With GLLB-SC, we obtain for Pt1 S2 Se2 Sn1 (P3m1) a calculated largest spacing between adjacent energy levels near the Fermi level of 0.564 eV and a calculated energy gap between occupied and unoccupied states of 0.564 eV.

With PBE+D3(BJ), we obtain for 2H-tungsten disulfide (P63/mmc) a calculated largest spacing between adjacent energy levels near the Fermi level of 0.894 eV and a calculated energy gap between occupied and unoccupied states of 0.894 eV. Experimentally, it has a band gap of 1.49 eV (scanning tunnelling spectroscopy).

With PBEsol, we obtain for neutral interstitial aluminum in Al1 As1 Ga1 P1 (Pmm2) (32 atoms per supercell) a calculated largest spacing between adjacent energy levels near the Fermi level of 0.230 eV and a calculated energy gap between occupied and unoccupied states of 0.000 eV.

With HSE06@PBE, we obtain for Ba1 Na2 S2 (P-3m1) a calculated largest spacing between adjacent energy levels near the Fermi level of 4.015 eV and a calculated energy gap between occupied and unoccupied states of 4.015 eV.

Calculations on lanthanum oxyiodide (P4/nmm) with HSE06@PBE yield a calculated largest spacing between adjacent energy levels near the Fermi level of 5.053 eV and a calculated energy gap between occupied and unoccupied states of 5.053 eV. Experiment gives it a band gap of 4.82 eV (powder, diffuse reflectance).

With HSEsol, we obtain for the neutral gallium vacancy (site 2 of 4) in Ga2 N3 Sc1 (P3m1) (48 atoms per supercell) (remark: doubtful: the step to a band edge, which was taken from another method's bands, may not hold here) a calculated largest spacing between adjacent energy levels near the Fermi level of 1.154 eV and a calculated energy gap between occupied and unoccupied states of 1.154 eV.

Calculations on zinc silicon nitride (P3m1) with SCAN yield a calculated largest spacing between adjacent energy levels near the Fermi level of 0.949 eV and a calculated energy gap between occupied and unoccupied states of 0.949 eV.

Calculations on the neutral oxygen vacancy (site 2 of 2) in Cd1 Na2 O4 Si1 (C2221) (32 atoms per supercell) with PBEsol yield a calculated largest spacing between adjacent energy levels near the Fermi level of 2.292 eV and a calculated energy gap between occupied and unoccupied states of 2.292 eV.